1. Ir₂CoNi intermetallic (space group C2/m): MACE-MPA-0 (machine-learned potential) bulk modulus 294 GPa
2. Cs₂SrMg₂S₄ (cesium strontium magnesium sulfide) (space group C2/m), +1.6% biaxial strain in the (001) plane, other dimensions held: PBEsol+D3(BJ) calculated smallest direct gap 2.726 eV
3. LaCu₂Al₃ intermetallic (space group P6/mmm): LDA (VWN) density of states within about 0.2 eV of the Fermi level 0.323 states/eV per atom
4. CuPbBi intermetallic (space group F4̄3m), at 3 GPa: HISS volume 25 Å³ per atom
5. La₃BiS₃ (lanthanum bismuth sulfide) (space group C2/m): SevenNet-l3i5+D3(BJ) (machine-learned potential) lowest optical phonon at the zone centre (negative if imaginary) 21.13 cm⁻¹
6. Fe₆AlGe (iron aluminum germanide) (space group P4/mmm): DFT-r2SCAN lattice constant a 3.648 Å, lattice constant c 7.309 Å, density 7.423 g/cm³, mean distance to the nearest neighbour 2.579 Å
7. CdZn4Se4Te (space group Imm2): r2SCAN+rVV10 volume 25 Å³ per atom
8. TaNbGe (tantalum niobium germanide) (space group Fmmm), +1% uniaxial strain along [001]: SevenNet-0 (machine-learned potential) (remark: without LO-TO splitting) highest zone-center phonon 245 cm⁻¹
9. BaTeF₆ (space group Fm3̄m): DFT-r2SCAN (remark: without LO-TO splitting) highest zone-center phonon 552 cm⁻¹
10. LiBaSrCuO4 (space group Pmmm): SevenNet-l3i5 (machine-learned potential) volume 15 Å³ per atom
11. InGa2AlAs4 (space group Amm2): DFT-HSE06 calculated band gap 1.1 eV
12. Ga₃B₄P₇ (space group I4̄m2), at 3 GPa: MACE-MPA-0 (machine-learned potential) (remark: without LO-TO splitting) highest zone-center phonon 526 cm⁻¹
13. Ta₄Mo intermetallic (space group P1̄): DFT (LDA) density of states within about 0.4 eV of the Fermi level 1.032 states/eV per atom
14. Ca₂MgN₂ (calcium magnesium nitride) (space group C2/m), -0.5% biaxial strain in the (001) plane: DFT-HSE06 calculated band gap 1.2 eV
15. wurtzite MgTe: DFT-r2SCAN volume 34 Å³ per atom; vs experiment: volume = 33.00 Å³/atom (diffraction)
16. ZrRuTe (zirconium ruthenium telluride) (space group F4̄3m): DFT (LDA) hole mass (harmonic mean over directions) 0.720 m_e
17. rock-salt NbC (space group Fm3̄m), +1.5% uniaxial strain along [111]: optB88-vdW (remark: without LO-TO splitting) highest zone-center phonon 500 cm⁻¹; vs experiment: unstrained NbC (Fm-3m): zone-centre TO phonon = 17 THz (zone-centre optical mode, TO and LO not distinguished)
18. SnPtS₂Se₂ (space group P3̄m1), +2% biaxial strain in the (0001) plane, other dimensions held: rev-vdW-DF2 density of states within about 0.2 eV of the Fermi level 0.165 states/eV per atom, energy relative to the unstrained cell 9.778 meV/atom, mean in-plane stress, positive in tension 3.316 GPa
19. Ga₂AlN₂P (space group P3m1): DFT-r2SCAN volume 14 Å³ per atom
20. Sc₃Ga intermetallic (space group I4/mmm): DFT-PBEsol (remark: doubtful) Drude plasma energy (in the basal plane) 2.434 eV
21. Ru4Cu3NiP4 (space group P-43m): DFT-r2SCAN density 8.142 g/cm³, mean distance to the nearest neighbour 2.330 Å, lattice constant a 5.413 Å, mean distance from the Cu site to its 4 nearest neighbours 2.358 Å
22. Ti4WMo3C4 (space group R3m): DFT-r2SCAN formation energy -0.5 eV per atom
23. PdCo₈ intermetallic (space group I4/mmm): EAM (force field) bulk modulus 174 GPa
24. CdBiP (cadmium bismuth phosphide) (space group I2₁2₁2₁): DFT-r2SCAN bulk modulus 36 GPa
25. AgCuS (silver copper sulfide) (space group P6₃/mmc), on the lattice of NaCuS: DFT-HSE06 lowest optical phonon at the zone centre (negative if imaginary) -37.05 cm⁻¹
26. Mg₂SiSe₄ (space group Fd3̄m): DFT-HSE06 calculated band gap 0.9 eV
27. ordered Rb₀.₅K₁.₅Po (space group P4̄m2): PBEsol+SOC (remark: doubtful) hole mass (harmonic mean over directions) 1.774 m_e
28. ZrGeO₄ (space group Cmmm): rSCAN (remark: doubtful: it includes the strain energy of another functional's geometry) formation energy -2.7 eV per atom
29. HfPtSe₃Te (space group P3m1): vdW-DF calculated smallest direct gap 0.895 eV
30. NiRu₃ intermetallic (space group C2/m): DFT-HSE06 calculated band gap 0.0 eV
31. CdSnPAs (space group I2₁2₁2₁): r2SCAN+D3(BJ)-ATM volume 27 Å³ per atom
32. Rh₂ZnAl intermetallic (space group Fm3̄m), +1% uniaxial strain along [001]: DFT-PBEsol volume 13 Å³ per atom